Simulation summary

## ScBa2SbO6 (space group Fm-3m, No. 225)
GW (G0W0 from r²SCAN) results
computed Eg (direct): 6.07 eV
quasiparticle renormalization factor Z at the VBM: 0.77
quasiparticle renormalization factor Z at the CBM: 0.82
computed E_gap with SO coupling: 6.07 eV
computed direct band gap with SOC: 6.07 eV
experimental value: band gap 4.2 eV (powder, diffuse reflectance)

## Zn9Pd2Y3 (space group Immm, No. 71)
r²SCAN results
Y 4d partial density of states at the Fermi level per eV per Y atom: 1.18
Pd 4d partial density of states at the Fermi level per eV per Pd atom: 0.17
Zn 3d partial density of states at the Fermi level per eV per Zn atom: 0.011